Calculated properties

Crystal  Symmetry  System  Theory  Remark  Result  measured
Cu2CdGeS2Se2  Fmm2, orthorhombic  (001)-plane biaxial strain: -2.4%  CAM-B3LYP  without LO-TO splitting  ω_max(Γ) 377 cm-1  -
PbCdO2  Pnma  at 8 GPa  vdW-DF  -  calculated direct gap E_g,dir 1.443 eV  -
ordered Mg0.5Zn0.5Sr  Fm-3m, cubic  -  optB86b-vdW  -  density of states within about 0.2 eV of the Fermi energy 0.743 states/eV per atom; average v_F 4.565 10⁵ m/s  -
LuInP2O8  I-4m2, tetragonal  -  r2SCAN  -  incompressibility 162 GPa  -
Na5NCl2  R-3m, rhombohedral  -  HSE06  doubtful: it includes the strain energy of another functional's geometry  formation enthalpy -0.79 eV/atom  -
Ca2CdAs2  Cmc21  -  SevenNet-0 (machine-learned potential)  -  cell volume per atom 26.1 Å³ per atom  volume 25.44 Å³/atom (296 K, diffraction)
BaCaNi2Ru2Ge4  C222  -  PBEsol  -  density of states within about 0.4 eV of the Fermi energy 0.457 states/eV per atom; isotropic shear modulus μ (Hill approximation) 52.02 GPa; E_VRH 130.0 GPa; highest Γ-point phonon frequency of the simulation cell 285.8 cm-1; ΔE_mix vs. I-4m2 CaNiRuGe2 and I-4m2 BaNiRuGe2 34.32 meV atom⁻¹; VRH Poisson's ratio 0.249  -
ordered In0.25Al0.75P0.75Sb0.25  P3m1, trigonal  -  LDA  without LO-TO splitting  ω_max(Γ) 448 cm-1  -
Cs2Pd3Se4  Fmmm, orthorhombic  -  r²SCAN+D3(BJ)  -  formation enthalpy -0.85 eV/atom  -
Gd2Si2O7  C2/m, monoclinic  at a pressure of 10 GPa  PBEsol  -  magnetic moment 1.27 Bohr magnetons per atom  -
ordered Cs0.5K1.5AgSb  Pm, monoclinic  -  r2SCAN  doubtful  hole eff. mass (directional harmonic avg.) 2.775 m_e  -
Zr2WIn  P4/mmm, tetragonal  -  HISS  -  elastic-constant Debye temperature T_D 277.7 K  -
CaLa2Ga3  P4/mmm, tetragonal  -  HSE06  -  cell volume per atom 26.2 Å³ per atom  -
LaCo2Si  R-3m  -  rVV10  -  density of states within about 0.2 eV of the Fermi energy 0.962 states/eV per atom; average v_F 2.298 10⁵ m/s  -
CaTe  P6_3/mmc, hexagonal  1.5 GPa, relaxed from the NiAs prototype  GW (G0W0 from HSE06)  -  calculated band gap E_g 3.28 eV  CaTe (Fm-3m) at ambient pressure: optical gap 4.1 eV
ordered CdS0.75Se0.25  Cm, monoclinic  -  HISS  -  cell volume per atom 25.9 Å³ per atom  -
ordered Mg0.25Zn0.75S0.5Se0.5  Fmm2, orthorhombic  keeping the MgCd3S2Se2 lattice  B3PW91  -  calculated direct gap E_g,dir 2.489 eV  -
BaW2Se6  C2/m  -  PBEsol  -  elastic-constant Debye temperature T_D 165.9 K  -
Fr2PdPtO4  Amm2, orthorhombic  -  r2SCAN  -  density of states within about 0.4 eV of the Fermi energy 0.708 states/eV per atom; highest Γ-point phonon frequency of the simulation cell 620.0 cm-1; ΔE_mix vs. Cmcm FrPtO2 and Cmcm FrPdO2 -4.053 meV atom⁻¹  -
KNa2InCl6  R-3, rhombohedral  -  PBEsol  -  ε_s 6.2  -
GeCSi6  Pm  -  optPBE-vdW  -  density of states within about 0.4 eV of the Fermi energy 0.090 states/eV per atom; highest Γ-point phonon frequency of the simulation cell 655.1 cm-1; ΔE_mix vs. P2/m GeSi3 and P2/m CSi3 13.81 meV atom⁻¹  -
YScPdZn  Amm2, orthorhombic  -  rMS-RPBEl  -  density of states within about 0.2 eV of the Fermi energy 0.841 states/eV per atom; average v_F 3.171 10⁵ m/s  -
La2Ag3NiAl2  P3m1, trigonal  keeping the La2Pd3NiAl2 lattice  PBEsol  -  density of states within about 0.2 eV of the Fermi energy 0.781 states/eV per atom  -
9R-ZnS  -  -  r2SCAN  -  cell volume per atom 19.6 Å³ per atom  ZnS (P63mc): volume 19.81 Å³/atom (diffraction)
Ti6CSb  R-3  -  HISS+SOC  -  density of states within about 0.2 eV of the Fermi energy 0.334 states/eV per atom  -
In7Sn2  P-31m, trigonal  -  LDA  -  cell volume per atom 25.1 Å³ per atom  -
YGe2  Fddd, orthorhombic  -  BEEF-vdW  -  cell volume per atom 22.2 Å³ per atom  -
RbScO2  P6_3/mmc, hexagonal  uniaxial strain ∥ [1-100]: +1%  r2SCAN  without LO-TO splitting  ω_max(Γ) 597 cm-1  -
BaO3  Aea2, orthorhombic  at a pressure of 2.5 GPa  HSE06  -  cell volume per atom 16.2 Å³ per atom  -
Zr3PdAl3Ge2  P-62m, hexagonal  -  AM05  -  density of states within about 0.2 eV of the Fermi energy 0.690 states/eV per atom  -
Hg3Zn3S5Se  P3m1, trigonal  -  PET-OMAD-S (machine-learned potential)  -  c44 19.49 GPa; VRH Poisson's ratio 0.347; polycrystalline longitudinal sound velocity 3.818 km/s; shear sound speed (polycrystalline) 1.849 km/s; elastic-constant Debye temperature T_D 218.7 K  -
Sn2ClF5  I4mm, tetragonal  keeping the Pb2ClF5 lattice  HSE06  -  lowest zone-centre optic mode frequency (negative when imaginary) 22.07 cm-1  -